Q: What does evGW0@r²SCAN give for the lanthanum tin bromide La2SnBr2 [P-3m1, No. 164]?
A: The calculated min. direct gap is 0.828 eV.

Task: estimate the HSE06 result for C10H8Br2Cl2N2Pd [P-1].
Answer: calculated min. direct gap 3.990 eV

Task: estimate the HSE06+D3(BJ) result for C4H8N10O8 [P-1, No. 2] (remark: doubtful: the cell isn't fully relaxed).
Answer: calculated min. direct gap 3.927 eV

Task: estimate the GW (G0W0 from PBE) result for matlockite-type bismuth oxybromide (-4.5% biaxial strain in the (001) plane).
Answer: calculated min. direct gap 4.499 eV and median photon energy of the optical transitions 7.335 eV
In the lab, unstrained BiOBr (P4/nmm) shows a smallest direct gap of 3.0 eV (293 K, optical absorption).

Q: What does HSE06 give for Cs4Rb4ZnHgBi4 [C2/m, No. 12] (at 1.5 GPa)?
A: The calculated min. direct gap is 1.025 eV.

Task: estimate the vdW-DF-C09 result for stannite-type CuMn2InSe4 [I-42m, No. 121] (+1% uniaxial strain along [110], other dimensions held).
Answer: calculated min. direct gap 0.888 eV

Q: What does rVV10 give for C28H12F4N4O2S2 [P-1, No. 2] (at 1 GPa)?
A: The calculated min. direct gap is 0.306 eV.

Q: What does HSE06 give for carbon diselenide (CSe2) [P42/mnm, No. 136] (at 2 GPa)?
A: The calculated min. direct gap is 2.438 eV.

Task: estimate the M08-HX result for GaBP2 [P3m1, No. 156] (-0.8% biaxial strain in the (11-20) plane).
Answer: calculated min. direct gap 3.556 eV

Q: What does HSE06+D3 give for Kr [P63/mmc]?
A: The calculated min. direct gap is 8.648 eV.
When Kr (Fm-3m) is measured, the band gap is 11.6 eV (exciton series limit in absorption and reflection).

Task: estimate the HSE06 result for Pb2HfZrO6 [Fm-3m].
Answer: calculated min. direct gap 3.489 eV and harmonic average of the effective mass of holes over crystal directions 0.475 m_0

Task: estimate the N12-SX result for a sheet of PbFI (-1% uniaxial strain in its plane, at right angles to a shortest lattice vector).
Answer: calculated min. direct gap 3.725 eV, ΔE vs. the undeformed cell 0.646 meV/atom and 2D uniaxial stress σ (positive in tension) -0.449 N/m

Task: estimate the r²SCAN result for Bi4Ti3O12 [I4/mmm] (at 2.5 GPa).
Answer: calculated min. direct gap 2.874 eV

Task: estimate the vdW-DF3-opt1 result for the strontium scandium fluoride SrScF5 [Immm, No. 71].
Answer: calculated min. direct gap 6.496 eV

Q: What does HSE06 give for the lead tin selenide Pb5Sn2Se7 [Immm, No. 71]?
A: The calculated min. direct gap is 0.357 eV.

Q: What does r²SCAN+D3(BJ)-ATM+SOC give for C4H6N2Te2Ge [Pmmn, No. 59] (at 4 GPa)?
A: The calculated min. direct gap is 2.080 eV.

Task: estimate the evGW0@r²SCAN result for Pb5S2Se2Te [C2/m, No. 12] (-2.25% uniaxial strain along [010], other dimensions held).
Answer: calculated min. direct gap 0.664 eV

Task: estimate the DD-r²SCANH result for C2H6Hg [P21/c, No. 14] (+1.12% shear strain between [001] and [010]).
Answer: calculated min. direct gap 6.908 eV

Q: What does AM05 give for HgMg4Se2Te3 [R3m] (+0.8% uniaxial strain along [11-20])?
A: The calculated min. direct gap is 0.961 eV.

Q: What does GW (G0W0 from HSE06) give for C2Cl4N3P [Cmcm, No. 63] (at 6 GPa)?
A: The calculated min. direct gap is 5.780 eV.

Task: estimate the r²SCAN50 result for KAg2PCl6 [R3, No. 146].
Answer: calculated min. direct gap 6.832 eV

Task: estimate the r²SCAN+D3(BJ) result for C22H14N2O2S [C2/c, No. 15] (+1.6% biaxial strain in the (100) plane, other dimensions held).
Answer: calculated min. direct gap 1.848 eV

Q: What does DD-r²SCANH give for barium indium niobate (Ba2InNbO6) [Fm-3m, No. 225]?
A: The calculated min. direct gap is 5.928 eV.

Q: What does M05-2X give for RhSnTe [P21/c]?
A: The calculated min. direct gap is 2.713 eV.